tetragonal Cr₄In in I4/m, no. 87 by r²SCAN+rVV10 => average DOS within approximately ±0.2 eV of the Fermi level 0.761 states/eV per atom
trigonal Cd₂BeSeTe₂ in P3m1, no. 156 by DFT-r2SCAN => theoretical density 5.471 g/cm³, average nearest-neighbour interatomic distance 2.536 Å, unit cell dimension a 4.313 Å, length of lattice vector c 10.70 Å, average distance from the Be site to its 4 nearest neighbors 2.499 Å
tetragonal CaSc₂Se₄ in I422, no. 97 by DFT-r2SCAN => theoretical density 3.829 g/cm³, average nearest-neighbour interatomic distance 2.674 Å, unit cell dimension a 7.536 Å, length of lattice vector c 6.810 Å, average distance from the Sc site to its 4 nearest neighbors 2.579 Å
monoclinic NaS in C2/m, no. 12 by DFT-PBEsol => volume 20.9 Å^3/atom [experiment: NaS (R-3m): volume = 26.23 Å³/atom (diffraction)]
HfTiIn in P4/nmm, on the lattice of HfZrIn by DFT-HSE06 => wavenumber of the lowest-lying optical phonon at the Brillouin zone centre (negative if imaginary) -108.2 cm⁻¹
pseudobrookite-type Al₂TiO₅, +1% uniaxial strain along [001] by DFT-r2SCAN (remark: without LO-TO splitting) => ω_max(Γ) 891 cm⁻¹
MgPt2Sn in I4/mmm by DFT (LDA) (remark: without LO-TO splitting) => ω_max(Γ) 271 cm⁻¹
Mo₂GaC MAX phase, -1% uniaxial strain along [1-100] by DFT (LDA) => average DOS within approximately ±0.2 eV of the Fermi level 0.566 states/eV per atom
tetragonal MgHfZrPd in P4mm, no. 99 by DFT (LDA) => average DOS within approximately ±0.2 eV of the Fermi level 0.546 states/eV per atom, Fermi-surface average of vF 4.728 10⁵ m/s
InAl4P5 in Imm2, +2.25% shear strain between [100] and [001] by DFT-HSE06 => theoretical direct gap Eg,dir 2.102 eV
hexagonal Cs₂CdHgSb₂ in P-6m2, no. 187, on the lattice of Rb2CdHgSb2 by DFT (LDA) => average DOS within approximately ±0.2 eV of the Fermi level 0.051 states/eV per atom
tetragonal Hf₂NbRu₂Cu in P4mm, no. 99 by DFT-PBEsol (remark: without LO-TO splitting) => ω_max(Γ) 233 cm⁻¹